{"compound": "SnSi3", "space_group": "R3m", "system": "+1.6% biaxial strain in the (0001) plane", "method": "GFN1-xTB (tight binding)", "volume per atom [Å^3/atom]": 25}
{"compound": "Be2ZnHgS4", "space_group": "P-42m", "system": "+1% biaxial strain in the (001) plane", "method": "r2SCAN", "computed lowest direct band-gap energy E_dir [eV]": 2.325}
{"compound": "Hf4RhCd", "space_group": "No. 123", "method": "SG4", "volume per atom [Å^3/atom]": 20}
{"compound": "CaMg2SeS2", "space_group": "No. 71", "method": "r2SCAN", "density ρ [g/cm^3]": 3.120, "⟨d_NN⟩ [Å]": 2.634, "lattice parameter along the a axis [Å]": 3.821, "unit cell dimension b [Å]": 5.591, "cell length c [Å]": 11.55, "mean bond length at the S site for 6-fold coordination [Å]": 2.721}
{"compound": "PtAl3", "space_group": "No. 11", "method": "HSE06", "computed VBM–CBM gap [eV]": 0.0}
{"compound": "ZrPt7", "space_group": "No. 225", "method": "PBEsol", "bulk resistivity at room temperature [uOhm cm]": 15}
{"compound": "Ba2GeSe4", "space_group": "No. 40", "method": "HSE06", "computed lowest direct band-gap energy E_dir [eV]": 2.944}
{"compound": "MnP-type NiSi", "space_group": "Pnma", "system": "+3% biaxial strain in the (001) plane", "method": "r2SCAN", "lattice parameter along the a axis [Å]": 5.275, "unit cell dimension b [Å]": 3.443, "cell length c [Å]": 5.398, "density ρ [g/cm^3]": 5.879, "⟨d_NN⟩ [Å]": 2.284, "min. Si–1NN distance [Å]": 2.284, "measured": "NiSi (Pnma): a = 5.175, b = 3.332, c = 5.609 Å (diffraction, on the paper's own axes); unstrained NiSi (Pnma): density = 5.927 g/cm³ (X-ray)"}
{"compound": "PbCdSn2Se4", "space_group": "P2/m", "method": "PBEsol", "min. optical phonon freq. at Γ (imag. as negative) [1/cm]": 34.11}
{"compound": "AgGaSeTe", "space_group": "No. 9", "system": "at a pressure of 1.5 GPa", "method": "HSEsol", "computed lowest direct band-gap energy E_dir [eV]": 1.222}
{"compound": "CoIr3Sb4Se4", "space_group": "No. 146", "method": "PBEsol", "electron band mass [m₀]": 0.37}
{"compound": "Li4H2O2BrCl", "space_group": "Pm", "method": "SevenNet-l3i5 (machine-learned potential)", "min. optical phonon freq. at Γ (imag. as negative) [1/cm]": 42.47}